Computed values

Task: estimate the PBE+D3(BJ) result for MgGeAs2 in I-42d.
Answer: volume 24.8 Å³/atom

Task: estimate the DFT (PBEsol) result for beta-NaS (ε_biax = -3% in the (112̄0) plane).
Answer: strain normal to the (11-20) plane 2.059 %

Q: What does DFT (PBEsol) give for Zn2AsI in P-6m2?
A: The volume is 21.7 Å³/atom.

Task: estimate the TPSS result for sulvanite NbCu₃S₄ in P4̄3m.
Answer: volume 21.1 Å³/atom
In experiments on NbCu3S4 (P-43m), the volume is 20.80 Å³/atom (294 K, diffraction).

Task: estimate the PBE+D3 result for Nowotny–Juza ZnLiN (ε_biax = -0.8% in the (110) plane).
Answer: lowest optical phonon at the zone centre (negative if imaginary) 370.2 cm⁻¹

Task: estimate the DFT (PBEsol) result for the barium palladium antimonide BaPd₂Sb₂ in P4/mmm (ε_biax = -2% in the (001) plane) (remark: without LO-TO splitting).
Answer: highest zone-center phonon frequency 201 cm-1

Q: What does rVV10 give for the lead zirconium hafnium oxide Pb₂ZrHfO₆ in P4mm?
A: The volume is 14.8 Å³/atom.

Q: What does MACE-MPA-0 (machine-learned potential) give for the lead ruthenium oxide PbRuO₄ in P4̄2₁m (ε_biax = -2% in the (100) plane)?
A: The energy relative to the unstrained cell is 5.380 meV/atom and the mean in-plane stress, positive in tension is -3.333 GPa.

Task: estimate the vdW-DF2 result for the tungsten molybdenum oxide WMoO₆ in Amm2 (remark: doubtful).
Answer: hole mass (harmonic mean over directions) 1.773 m_e

Q: What does WC give for Sr2ScNbO6 in Amm2 (+3% biaxial strain in the (010) plane)?
A: The energy relative to the unstrained cell is 19.72 meV/atom and the mean in-plane stress, positive in tension is 7.364 GPa.

Q: What does MACE-MPA-0 (machine-learned potential) give for the iron nickel nitride Fe₃NiN in Pm3̄m (under 4.5 GPa)?
A: The volume is 10.3 Å³/atom.

Q: What does DFT (r2SCAN) give for NbW7 in Cmmm?
A: The volume is 16.1 Å³/atom.

Task: estimate the DFT (PBE) result for GeSi₅N₈ in Pm ((001) biaxial strain, ε∥ = +1.5%, ε⊥ = 0).
Answer: mean distance to the nearest neighbour 1.764 Å, shortest distance from N to its first shell of neighbours 1.735 Å and longest distance from N to its first shell of neighbours 1.865 Å

Q: What does HSE06@PBE give for WSSe in Cm?
A: The theoretical smallest direct gap is 1.902 eV.
When WSSe (alloy, P63/mmc) is measured, the optical gap is 1.77 eV (1 layer, micro-photoluminescence peak).

Q: What does DFT (PBEsol) give for the indium chromium oxide In₂CrO₆ in P3̄1m (uniaxially strained by +3% along [0001], zero transverse strain)?
A: The mean distance to the nearest neighbour is 1.925 Å, the shortest distance from O to its first shell of neighbours is 1.852 Å and the longest distance from O to its first shell of neighbours is 1.852 Å.

Q: What does DFT-LDA give for the barium zirconium platinum oxide Ba₂Zr₂Pt₃O₈ in I4/mmm (remark: doubtful: it includes the strain energy of another functional's geometry)?
A: The formation energy is -1.85 eV/atom.